Computed values

vdW-DF gives Co8HfMg3 [P3m1] a magnetic moment of 0.7 μB/atom. PBEsol gives Cr2BaO5 [Pmmn] a magnetic moment of 0.0 μB/atom. r2SCAN predicts that Co2B [I4/mcm] ((001)-plane biaxial strain: +2.4%, cell clamped out of plane) has a magnetic moment of 0.9 μB/atom. When unstrained Co2B (I4/mcm) is measured, the saturation moment per atom is 0.5222 μB (single crystal, easy-axis spontaneous magnetization from Arrott-Belov plots). TASK gives Cu4NiPt5 [P4/mmm] a magnetic moment of 0.2 μB/atom. PBEsol gives MnTl2F6 [P-3m1] a magnetic moment of 0.3 μB/atom. r2SCAN predicts that SnNiLa2O6 [P4/mmm] (under 4.5 GPa) has a magnetic moment of 0.2 μB/atom. TPSS predicts that IrRuNb2O8 [Imm2] (biaxially strained by +1.5% in the (001) plane) has a magnetic moment of 0.1 μB/atom. PBEsol+SOC predicts that Au5Pu [P6/mmm] has a magnetic moment of 0.9 μB/atom. optB88-vdW+SOC predicts that FeBe5 [F-43m] (+3% strain along [001], no Poisson relaxation) has a magnetic moment of 0.2 μB/atom. HISS predicts that Sn4Mn4YLa2 [Immm] (under 4 GPa) (remark: not the ground state) has a magnetic moment of 1.6 μB/atom. HSE06 predicts that Ca2CoAu3 [C2/m] has a magnetic moment of 0.0 μB/atom. vdW-DF2 gives FeLiBr2I2 [C2] ((001)-plane biaxial strain: +1.5%, cell clamped out of plane) a magnetic moment of 0.0 μB/atom. PBEsol gives CrPbCs2Cl6 [Fm-3m] (AFM, alternating (101) planes) a magnetic moment of 0.0 μB/atom. HSE06 predicts that Fe4SrBaO8 [P-31m] (remark: not the ground state) has a magnetic moment of 1.4 μB/atom. r2SCAN gives MnGaGe [P4/nmm] (spins alternating (100) planes) a magnetic moment of 0.0 μB/atom. In experiments on MnGaGe (P4/nmm), the saturation moment per atom is 0.5533 μB (4.2 K, saturation magnetization). optB86b-vdW predicts that Hf2NbMn3 [R-3m] has a magnetic moment of 0.3 μB/atom.